Calculated properties

r2SCAN+D3(BJ) predicts that H₂VSeO₅ (space group P1̄) has a largest local spin magnetic moment μ_spin of 1.028 Bohr magnetons. LDA+U predicts that a 2D slab of PuBr₃ (space group Cmcm) (number of layers: 2) has a largest local spin magnetic moment μ_spin of 4.784 Bohr magnetons. r²SCAN gives BaFe₂F₈ (space group C2) a largest local spin magnetic moment μ_spin of 4.105 Bohr magnetons. HSEsol gives HfNb₂Cr₂N₅ (space group R3m) a largest local spin magnetic moment μ_spin of 2.615 Bohr magnetons. WC predicts that Cu₂Te₂O₅Cl₂ (space group P4̄) (remark: not the ground state) has a largest local spin magnetic moment μ_spin of 0.559 Bohr magnetons. Experimentally, it has an ordered moment of 0.88 μB (single crystal, for Cu, 2 K, single-crystal neutron diffraction with polarimetry). PBEsol+U predicts that a slab model of the (001) surface of Ni₄ZnO₅ (approximately 7 Å thick, {110} in cubic notation, with iron replacing the outermost nickel) has a largest local spin magnetic moment μ_spin of 3.692 Bohr magnetons. r²SCAN predicts that Pd replacing Co (Pd_Co) in ErCoIn₅ (space group P4/mmm) (1 out of 4) has a largest local spin magnetic moment μ_spin of 2.703 Bohr magnetons. GGA-PBEsol gives MnPd₂O₆ (space group P3̄1m) a largest local spin magnetic moment μ_spin of 2.877 Bohr magnetons. GAM gives orthorhombic perovskite ScVO₃ a largest local spin magnetic moment μ_spin of 1.890 Bohr magnetons. DFT-LDA gives Li₂AgMnCl₆ (space group P1) a largest local spin magnetic moment μ_spin of 3.671 Bohr magnetons. HSE06+D3(BJ) predicts that orthorhombic CuGeO₃ (space group Pmma) (remark: not the ground state) has a largest local spin magnetic moment μ_spin of 0.775 Bohr magnetons. r²SCAN gives NbSi₁₅N₁₆O₈ (space group P1) (remark: doubtful: the cell isn't fully relaxed) a largest local spin magnetic moment μ_spin of 0.479 Bohr magnetons. GGA-PBEsol gives the (11-20) surface of BaIrPtO6 (space group P312) (10.6 Å film) a largest local spin magnetic moment μ_spin of 0.527 Bohr magnetons. r²SCAN gives the NpTe(110) surface (space group Fm3̄m) (12.9 Å thin film) a largest local spin magnetic moment μ_spin of 4.323 Bohr magnetons. r2SCAN+rVV10 gives Ac₂MnNiO₆ (space group C2/m) a largest local spin magnetic moment μ_spin of 2.790 Bohr magnetons. HSE12s predicts that a neutral O vacancy (next to 1 Fe) in LiSr4Fe3O12 (space group Im-3m) (40-atom cell) has a largest local spin magnetic moment μ_spin of 3.439 Bohr magnetons.